{"formula": "Al2Cs2Sb2O7", "sg": "P-3m1", "case": "T = 300 K", "xc": "DFT-r2SCAN", "cubic anharmonic force as a percentage of the harmonic force at classical thermal displacements": 18, "percent 4-phonon contribution to τ⁻¹ of heat-carrying phonons": 12, "off-diagonal contribution to lattice thermal conductivity in percent": 7}
{"formula": "Cu2SrGeSe4", "sg": "Ama2", "observed": "Debye temperature = 240 K (polycrystal, calorimetric, Cp/T against T^2)", "xc": "DFT-r2SCAN", "maximum phonon wavenumber [cm-1]": 284, "ωLO,max at Γ [cm-1]": 284, "first moment of the normalized phonon density of states [cm-1]": 138, "Debye temperature from the mean phonon frequency [K]": 264, "width of the widest forbidden frequency range between phonon bands [cm-1]": 40, "zero-point vibrational energy [meV atom⁻¹]": 25.6}
{"formula": "Ir2ZnTe4", "sg": "Fd-3m", "case": "T = 300 K", "xc": "r2SCAN+rVV10", "Λ_median of heat-carrying phonons [nm]": 190, "median group velocity of heat-carrying phonons [km s⁻¹]": 2.0, "median τph (heat carriers) [ps]": 83}
{"formula": "KZn(CO3)F", "sg": "P-6c2", "case": "at 300 K", "xc": "DFT-r2SCAN", "phonon frequency below which 50% of the heat is carried [cm-1]": 60, "phonon frequency below which 90% of the heat is carried [cm-1]": 204}